Q: What does r²SCAN give for Ni5AlSi (space group P4/mmm)?
A: The atomic volume is 11.5 Å³/atom.

Q: What does r²SCAN give for Ti2CoAs (space group P2_1/m)?
A: The atomic volume is 14.8 Å³/atom.

Q: What does r2SCAN+U give for NaNi3(CO3)4 (space group R32)?
A: The atomic volume is 9.8 Å³/atom.

Q: What does r²SCAN give for Ti2RhIr (space group Cmcm)?
A: The atomic volume is 15.2 Å³/atom.

Task: estimate the r2SCAN+U result for YAg2CuF8 (space group P-1).
Answer: atomic volume 13.5 Å³/atom

Q: What does r²SCAN give for Y2Co2Ni15 (space group R-3m)?
A: The atomic volume is 12.3 Å³/atom.

Q: What does r²SCAN give for Ca2Pd4GaAl3 (space group P-4m2)?
A: The atomic volume is 18.9 Å³/atom.

Q: What does r²SCAN give for RhBi (space group Pnma)?
A: The atomic volume is 20.5 Å³/atom.
Experiment gives RhBi (P63/mmc) a volume of 20.55 Å³/atom (diffraction).

Q: What does r²SCAN give for Ca3Pd4Sn4 (space group Immm)?
A: The atomic volume is 23.2 Å³/atom.

Task: estimate the r²SCAN result for BaPtWO6 (space group P312).
Answer: atomic volume 15.4 Å³/atom

Task: estimate the r²SCAN result for MoMnCo2 (space group Fm-3m).
Answer: atomic volume 12.7 Å³/atom

Task: estimate the r2SCAN+rVV10 result for Cu2NpCl6 (space group P2_1/c).
Answer: atomic volume 23.9 Å³/atom